Simulation summary

We ran revTPSS on hexagonal MnBaO$_{3}$ (P6$_{3}$mc, #186) and found that its volume is 13 Å³/atom. Experimentally, MnBaO3 (P63/mmc) has a volume of 13.03 Å³/atom (diffraction).

We ran BEEF-vdW on perovskite KCoF3 (Pm-3m) and found that its volume is 14 Å³/atom. Experimentally, it has a volume of 13.49 Å³/atom (diffraction).

We ran r2SCAN+D3 on CsCl-type AuTm (Pm-3m, #221) and found that its a is 3.501 Å. In experiments on it, a = 3.516 Å (diffraction).

When B20 OsSi (with r2SCAN cell and atomic positions) is calculated with RPA, the enthalpy of formation is -0.3 eV atom⁻¹. When it is measured, the formation enthalpy is -65.2 kJ/mol (298 K).

We ran B3LYP on B33 PdZr and found that its a is 3.393 Å, its lattice parameter b is 10.570 Å and its lattice constant c is 4.374 Å.

We ran revPBE+D3 on L12 Pt$_{3}$Cr (Pm-3m, #221) and found that its magnetic moment is 0.7 μ_B/atom. Measurements on it find a saturation moment per atom of 0.545 μB (Cu3Au type, 0 K, ordered state).

When rhombohedral BiAgP$_{2}$Se$_{6}$ (R-3, #148) is calculated with OFR2, the a is 6.632 Å and the lattice constant c is 40.251 Å. As measured, it has a = 6.644, c = 39.636 Å (powder X-ray diffraction).

We ran LAK on triclinic FeGeO$_{6}$H$_{6}$ (P1, #1) and found that its computed E$_{g}$ (direct) is 1.32 eV.

When chalcopyrite ZnGeP$_{2}$ is calculated with RPBE, the polycrystalline shear modulus G is 47.1 GPa, the isotropic Young's modulus is 115 GPa, the isotropic Poisson ratio ν is 0.219, the second-order elastic constant C$_{11}$ is 112 GPa, the second-order elastic constant C$_{12}$ is 44.9 GPa and the second-order elastic constant C$_{13}$ is 46.7 GPa.

We ran BLYP on SnHf$_{2}$C MAX phase and found that its a is 3.398 Å and its lattice constant c is 14.605 Å. Measurements on it find a = 3.321, c = 14.37 Å (211 MAX phase, hexagonal, powder, 300 K, energy-dispersive synchrotron XRD).

We ran r2SCAN+rVV10 on C1b SnPtMn and found that its enthalpy of formation is -0.5 eV atom⁻¹.

We ran r2SCANh on monoclinic NbLaO$_{4}$ and found that its a is 7.376 Å, its lattice parameter b is 11.535 Å, its lattice constant c is 5.223 Å and its crystallographic angle β is 131.36 degrees. Experiment gives NbLaO4 (C2/c) a = 7.358, b = 11.538, c = 5.213 Å (single crystal, single-crystal X-ray diffraction, on the paper's own axes).

We ran LAK on orthorhombic IrS$_{2}$ (Pnma, #62) and found that its a is 20.162 Å, its lattice parameter b is 3.610 Å and its lattice constant c is 5.724 Å. Measurements on it find a = 19.791, b = 3.567, c = 5.624 Å (diffraction, on the paper's own axes).

We ran r2SCANh on trigonal Te (P3121) (on the r2SCAN+rVV10 structure) and found that its computed E$_{g}$ (direct) is 0.72 eV. In the lab, it shows a band gap of 0.33 eV (hexagonal).

When cubic Rh$_{3}$Nb (Pm-3m, #221) is calculated with HSEsol, the second-order elastic constant C$_{33}$ is 498 GPa, the second-order elastic constant C$_{44}$ is 218 GPa and the second-order elastic constant C$_{66}$ is 218 GPa.

When NaCl-type YbSe is calculated with vdW-DF3-opt2, the volume is 24 Å³/atom. Measurements on it find a volume of 22.67 Å³/atom (diffraction).

When weissbergite (TlSbS$_{2}$) (geometry optimized at the r²SCAN+rVV10 level) is calculated with r2SCAN with spin-orbit coupling, by independent particles and with the shift to HSE06's gap, where absorption reaches 1 per μm, the computed optical band gap energy is 2.02 eV. In the lab, it shows a band gap of 1.54 eV (300 K, indirect, electroabsorption).

When WOCl4 (I4) is calculated with BEEF-vdW (remark: without LO-TO splitting), the maximum zone-center phonon frequency (no LO-TO splitting) is 847 cm⁻¹.

When sulvanite Cu3VS4 (P-43m) is calculated with r²SCAN, the cohesive energy E$_{coh}$ is 4.24 eV atom⁻¹.

We ran r2SCANh on galena (PbS) (Fm-3m, #225) and found that its frequency of the highest optical mode at Γ with LO–TO splitting is 229 cm⁻¹ and its ω$_{LO}$(Γ) is 229 cm⁻¹. Measurements on it find a zone-centre LO phonon of 214 cm⁻¹.

When monoclinic Li$_{2}$SO$_{4}$·H$_{2}$O (P2$_{1}$, #4) is calculated with vdW-DF3-opt2, the volume is 10 Å³/atom. In experiments on it, the volume is 10.33 Å³/atom (diffraction).

We ran BLYP on long-period superstructure epsilon-SnCu$_{3}$ and found that its volume is 16 Å³/atom. As measured, SnCu3 (Cmcm) has a volume of 14.27 Å³/atom (293 K, diffraction).

We ran HSE06+D3 on tetragonal IrO$_{2}$ (P4$_{2}$/mnm, #136) and found that its magnetic moment is 0.3 μ_B/atom.

We ran GGA-PBEsol on magnetite (Fe$_{3}$O$_{4}$) and found that its polycrystalline shear modulus G is 56.0 GPa, its isotropic Young's modulus is 152 GPa, its isotropic Poisson ratio ν is 0.362, its second-order elastic constant C$_{11}$ is 249 GPa, its second-order elastic constant C$_{12}$ is 151 GPa and its second-order elastic constant C$_{13}$ is 151 GPa. Measurements on it find a shear modulus of 60.3 GPa (magnetite, inverse spinel, single crystal, Voigt-Reuss-Hill average from single-crystal constants, GHz ultrasonic interferometry), a Young's modulus of 230 GPa (cubic, polycrystal, 293 K, isotropic average from single-crystal data), a Poisson's ratio of 0.26 (magnetite), a C11 of 273 GPa (magnetite, single crystal, 298 K) and a C12 of 106 GPa (magnetite, single crystal, 298 K).